Calculated properties

PBE gives Sm2Zn7 (space group Cmcm) a formation energy of -0.31 eV/atom.
r²SCAN predicts that Sr3Ga2As4 (space group C2/c) has a formation energy of -1.06 eV/atom.
r2SCAN+rVV10 gives cubic Ag₃TaS₄ (silver tantalum sulfide) (space group P4̄3m) a formation energy of -0.52 eV/atom.
r²SCAN predicts that monoclinic potassium tetrachlorochromate(II) (space group P2₁/c) has a formation energy of -1.90 eV/atom. Experiment gives K2CrCl4 (phase not stated) a formation enthalpy of -303.6 kcal/mol.
PBE gives cubic U-Pd-Au compound UPd₄Au (space group F4̄3m) a formation energy of -0.38 eV/atom.
r2SCAN+U predicts that monoclinic uranyl metaborate (space group C2/c) has a formation energy of -2.90 eV/atom. Experiment gives it a formation enthalpy of -2543 kJ/mol (298.15 K, reaction calorimetry).
r2SCANh gives orthorhombic KLiZnCl₄ (potassium lithium zinc chloride) (space group I222) a formation energy of -1.87 eV/atom.
r2SCAN+rVV10 gives cubic CsK₂YCl₆ (cesium potassium yttrium chloride) (space group Fm3̄m) a formation energy of -2.33 eV/atom.
r²SCAN predicts that V2NiAl7 (space group I4/mmm) has a formation energy of -0.38 eV/atom.
r2SCAN+rVV10 gives monoclinic LiAgB₂O₄ (space group P2₁) a formation energy of -2.06 eV/atom.
PBE predicts that orthorhombic Hf-Ti-Cu compound HfTiCu (space group Cmcm) has a formation energy of -0.07 eV/atom.
PBE predicts that hexagonal YNi₄B (yttrium nickel boride) (space group P6/mmm) has a formation energy of -0.49 eV/atom.
r²SCAN predicts that rhombohedral LuMg₂TaO₆ (lutetium magnesium tantalum oxide) (space group R3) has a formation energy of -3.25 eV/atom.
r²SCAN gives monoclinic RbMoBr₄ (rubidium molybdenum bromide) (space group C2/c) a formation energy of -1.19 eV/atom.
r²SCAN predicts that cubic Y-Ir compound YIr (space group Fm3̄m) has a formation energy of -0.44 eV/atom. When YIr (Pm-3m) is measured, the formation enthalpy is -132 kJ/mol, or -0.683 eV/atom (powder, direct synthesis calorimetry at 1473 K).
r²SCAN gives MnPt (space group Imma) a formation energy of -0.73 eV/atom.
r²SCAN predicts that orthorhombic V₂SiB₂ (space group Cmmm) has a formation energy of -0.59 eV/atom.
HSE06 predicts that CaGeO3 (space group R-3) has a formation energy of -2.30 eV/atom. As measured, CaGeO3 (P-1) has a formation enthalpy of -1280 kJ/mol (298 K, thermochemical tables).
r²SCAN predicts that D03 Ti₃Nb has a formation energy of 0.06 eV/atom.
r²SCAN gives hexagonal KNaMo₆Se₆ (potassium sodium molybdenum selenide) (space group P6̄) a formation energy of -0.79 eV/atom.
r²SCAN gives tetragonal potassium palladium(II) chloride (space group P4/mmm) a formation energy of -1.62 eV/atom. As measured, K2PdCl4 (P4/mmm) has a formation enthalpy of -1095 kJ/mol (298.15 K).
r²SCAN gives cubic Rh-Pt-Al compound RhPtAl₂ (space group Fm3̄m) a formation energy of -1.05 eV/atom.
r²SCAN predicts that cubic Hf-Ta-Co compound HfTaCo (space group F4̄3m) has a formation energy of 0.19 eV/atom.
r²SCAN predicts that NiTi3S6 (space group R-3) has a formation energy of -1.40 eV/atom.
HSE06 predicts that elpasolite Cs₂KFeF₆ has a formation energy of -2.89 eV/atom.
r2SCAN+U+rVV10 predicts that tetragonal Rb₂NiMnCl₆ (rubidium nickel manganese chloride) (space group P4/mmm) has a formation energy of -1.73 eV/atom.
HSE06 gives cubic Cs₂TlCuF₆ (cesium thallium copper fluoride) (space group Fm3̄m) a formation energy of -2.20 eV/atom.
r²SCAN predicts that rhombohedral Ti-Nb-Ni compound Ti₂NbNi₉ (space group R3̄m) has a formation energy of -0.39 eV/atom.
r2SCANh predicts that monoclinic Li₄Ti₃O₈ (lithium titanium oxide) (space group C2/m) has a formation energy of -2.92 eV/atom.
r2SCAN+U predicts that palmierite-type strontium orthovanadate has a formation energy of -3.06 eV/atom.
r²SCAN predicts that Y2MnIrO6 (space group P21/c) has a formation energy of -2.65 eV/atom.
r²SCAN predicts that cubic EuCu₃Fe₄O₁₂ (europium copper iron oxide) (space group Im3̄) has a formation energy of -1.51 eV/atom.